Benchmark for GdI2 (P63/mmc)

Net moment
- calculated, r²SCAN+rVV10: 0 μB/atom
- expt.: 2.443 μB (saturation moment per atom, powder, magnetisation)
- expt.: 2.44 μB (saturation moment per atom, bulk)